Calculated properties

compound & space group & case & method & remark & result & observed \\
\hline
CrLa3BeS7 & P63, No. 173 & - & DD-r2SCANH & not the ground state & calculated maximum gap around the Fermi energy 2.096 eV; calculated E_LUMO − E_HOMO 2.096 eV; highest spin magnetic moment among all atomic sites 3.055 μ_B & - \\
InGaZnO4 & R3m & As substituting for Ga, 1 in 4 & DFT-HSE06 & - & calculated maximum gap around the Fermi energy 1.770 eV; calculated E_LUMO − E_HOMO 1.770 eV & undoped InGaZnO4 (R-3m): band gap 3.27 eV (powder, optical gap) \\
LiO & P-6m2 & - & DFT-HSE06 & - & calculated maximum gap around the Fermi energy 3.917 eV; calculated E_LUMO − E_HOMO 3.917 eV & LiO (P63/mmc): optical gap 3.0 eV (powder, 295 K, UV/Vis diffuse reflectance) \\
Al8As3Sb5 & Pm, No. 6 & Bi substituting for Sb (site 2 of 4), 1 in every 20 substituted & DFT-HSE06 & - & calculated maximum gap around the Fermi energy 1.359 eV; calculated E_LUMO − E_HOMO 1.359 eV & - \\
IrCs3F6 & C2/m, No. 12 & - & DFT-HSE06 & - & calculated maximum gap around the Fermi energy 4.497 eV; calculated E_LUMO − E_HOMO 4.497 eV & - \\
CuInSi2O6 & R3 & - & WC & - & calculated maximum gap around the Fermi energy 1.170 eV; calculated E_LUMO − E_HOMO 0.332 eV & - \\
W4S7Te & Pm, No. 6 & Cl substituting for S (site 7 of 7), 1 in every 28 substituted & HSE06+D3(BJ) & - & calculated maximum gap around the Fermi energy 1.336 eV; calculated E_LUMO − E_HOMO 0.000 eV & - \\
Ag3AsO4 & P-1, No. 2 & neutral O vacancy (site 3 of 4), 32 atoms per supercell & HISS & - & calculated maximum gap around the Fermi energy 2.647 eV; calculated E_LUMO − E_HOMO 2.647 eV & undoped Ag3AsO4 (P-43n): band gap 1.55 eV (powder, diffuse reflectance) \\
Ga3Al3P2As4 & Pmm2 & Sn substituting for Ga (next to 3 As and 1 P), 1 in 6 & DFT-HSE06 & - & calculated maximum gap around the Fermi energy 1.585 eV; calculated E_LUMO − E_HOMO 0.000 eV & - \\
ZrSn2S6 & P-31m & I substituting for S, 1 in 18 & rVV10 & - & calculated maximum gap around the Fermi energy 0.352 eV; calculated E_LUMO − E_HOMO 0.000 eV & - \\
CrIn2TeO8 & Cmmm, No. 65 & Br substituting for O (next to 1 Cr), 1 in every 16 substituted & DFT-HSE06 & doubtful: the cell isn't fully relaxed & calculated maximum gap around the Fermi energy 1.623 eV; calculated E_LUMO − E_HOMO 1.623 eV; net spin magnetic moment per cell 5 μ_B; highest spin magnetic moment among all atomic sites 2.466 μ_B & - \\
SnZnAg2STe3 & Cm, No. 8 & - & DFT-HSE06 & - & calculated maximum gap around the Fermi energy 0.461 eV; calculated E_LUMO − E_HOMO 0.461 eV & - \\
ScMgNO & P4/mmm, No. 123 & neutral N vacancy, 32 atoms per supercell & DFT-r2SCAN & - & calculated maximum gap around the Fermi energy 0.728 eV; calculated E_LUMO − E_HOMO 0.000 eV & - \\
Ga8Te3Se3S2 & Cm, No. 8 & Cd substituting for Ga (site 4 of 8), 1 in every 16 substituted & r2SCAN+SOC & - & calculated maximum gap around the Fermi energy 0.764 eV; calculated E_LUMO − E_HOMO 0.000 eV & - \\
SrCl4 & P-1, No. 2 & - & PBEsol0 & - & calculated maximum gap around the Fermi energy 4.789 eV; calculated E_LUMO − E_HOMO 4.789 eV & - \\
MoTe2 & - & two-dimensional (2D) nanosheet & DFT-HSE06 & - & calculated maximum gap around the Fermi energy 1.495 eV; calculated E_LUMO − E_HOMO 1.495 eV & - \\
Hf2Se3Te & Pm, No. 6 & Cl substituting for Se (site 2 of 3), 1 in every 12 substituted & HSE06+D3(BJ) & - & calculated maximum gap around the Fermi energy 0.510 eV; calculated E_LUMO − E_HOMO 0.000 eV & - \\
SrBaNCl & R3m, No. 160 & - & DFT-HSE06 & - & calculated maximum gap around the Fermi energy 2.532 eV; calculated E_LUMO − E_HOMO 2.532 eV & - \\
thortveitite-type Sc2Ge2O7 & C2/m, No. 12 & Pd substituting for Ge, 1 in every 6 substituted & HSEsol & - & calculated maximum gap around the Fermi energy 2.130 eV; calculated E_LUMO − E_HOMO 2.130 eV & - \\
KRbSe5 & Cm, No. 8 & neutral Rb vacancy, 28 atoms per supercell & DFT-PBEsol & - & calculated maximum gap around the Fermi energy 0.706 eV; calculated E_LUMO − E_HOMO 0.000 eV & - \\
SnIn2ZnP4 & I-42m, No. 121 & - & DFT-HSE06 & - & calculated maximum gap around the Fermi energy 1.512 eV; calculated E_LUMO − E_HOMO 1.512 eV & - \\
AlGa4N5 & Imm2, No. 44 & B substituting for Ga (site 2 of 2), with 5% boron & HISS & doubtful: the cell isn't fully relaxed & calculated maximum gap around the Fermi energy 4.590 eV; calculated E_LUMO − E_HOMO 4.590 eV & Al0.2Ga0.8N (alloy, P63mc): optical gap 3.88 eV (film, n-type, on sapphire, from transmission cut-off near 320 nm, nominal composition, optical transmission) \\
Li2K2SSe & P4mm, No. 99 & neutral S on the Se site, 24 atoms per supercell & HISS & - & calculated maximum gap around the Fermi energy 4.273 eV; calculated E_LUMO − E_HOMO 4.273 eV & - \\
Ga3NP2 & I-4m2 & neutral P vacancy, 30-atom cell & DFT-HSE06 & - & calculated maximum gap around the Fermi energy 0.876 eV; calculated E_LUMO − E_HOMO 0.000 eV & - \\